Computed values

Experimentally, C10H12N2O8S2 (P-1) has a volume of 10.53 Å³/atom (diffraction). rVV10 gives C$_{10}$H$_{12}$N$_2$O$_8$S$_2$ in P$\bar{1}$ a volume of 10.3 Å³ per atom.

PET-OMat-S (machine-learned potential) predicts that Al$_4$CoNi in P3m1 has a volume of 13.7 Å³ per atom.

r2SCAN predicts that Y4AuAsSe2 in P2/m has a volume of 24.7 Å³ per atom.

SevenNet-0 (machine-learned potential) predicts that Ni7Co in R-3m has a volume of 10.9 Å³ per atom.